Calculated properties

DFT (r2SCAN) predicts that LiSb3O8 in P21/c has a volume per atom of 11.3 Å³ per atom. In experiments on it, the volume is 11.20 Å³/atom (diffraction).
DFT (r2SCAN) predicts that CaY<sub>3</sub>O<sub>2</sub>N<sub>2</sub> in R-3m has a modulus of rigidity (G) of 106 GPa and an elastic modulus of 257 GPa.
r2SCAN with the coupling to phonons predicts that Sc7Se6S in R-3 (spin-orbit: if heavy) has a Sommerfeld constant from r2SCAN with any spin-orbit coupling correction included of 19.74 mJ/(mol K²).
HSE06 with spin-orbit coupling where it matters, averaged at 300 K predicts that MgCd<sub>2</sub>As<sub>2</sub> in P-3m1 (carriers: holes) has an average hole effective mass (HSE06) of 0.64 mₑ.
HSE06, with r2SCAN's spin-orbit correction gives KZnInAs2 in Pnma (wavelength: 940, thickness: 600, diameter: 5, bias: 1.2, gap: HSE06, bands: hse06) a calculated bandgap of the photodiode absorber of 0.85 eV.
HSE06, with r2SCAN's spin-orbit correction predicts that Bi<sub>3</sub>InS<sub>6</sub> in R3m has a calculated bandgap of the photodiode absorber of 0.66 eV.
r2SCAN+U predicts that PbCu<sub>2</sub>O<sub>2</sub> in C2/c (temperature: 300) has a κ<sub>L</sub> along c at 300 K (r2SCAN+U, phonon BTE) of 3.20 W/(m K).
a photodiode's simulation (drift-diffusion, with HSE06's gap and AMSET on r2SCAN's bands) gives Ge<sub>2</sub>TeSe in R3m (wavelength: 670, thickness: 2500, diameter: 30, bias: 5, gap: HSE06, bands: semilocal) a photodiode 3 dB bandwidth of 6.67 GHz, a quantum efficiency at a wavelength of 670 nm of 100 %, a bandwidth-efficiency product of 6.67 GHz and a saturation photocurrent density of 1864.8 A/cm².
hybrid DFT (HSE06) gives CuBO<sub>2</sub> in I-4m2 a calculated smallest direct gap of 3.34 eV.
G0W0@r2SCAN predicts that Ta<sub>4</sub>Be<sub>2</sub>C<sub>5</sub> in P-3m1 (start: r²SCAN) has a G0W0 electron lifetime at 2 eV of 11.2 fs, a mean free path for inelastic scattering of 2 eV electrons at the G0W0 level of 5.7 nm, a G0W0 hole lifetime at 2 eV of 15.7 fs, a G0W0 hole inelastic mean free path at 2 eV of 7.3 nm and a mean free path for inelastic scattering of 5 eV electrons at the G0W0 level of 1.5 nm.
DFT (r2SCAN) predicts that the (110) facet of BaLaCu<sub>2</sub>O<sub>6</sub> in Fm-3m has a surface formation energy of 1.05 J m-2.
DFT (r2SCAN) gives YAc3Be4O10 in P1 a high-frequency dielectric constant ε<sub>∞</sub> of 3.98, a lowest Γ-point optical vibrational wavenumber of 69 cm⁻¹, a highest optical phonon frequency for q → 0 including the nonanalytic term of 918 cm⁻¹ and an average polar-mode frequency ⟨ω⟩ of 149 cm⁻¹.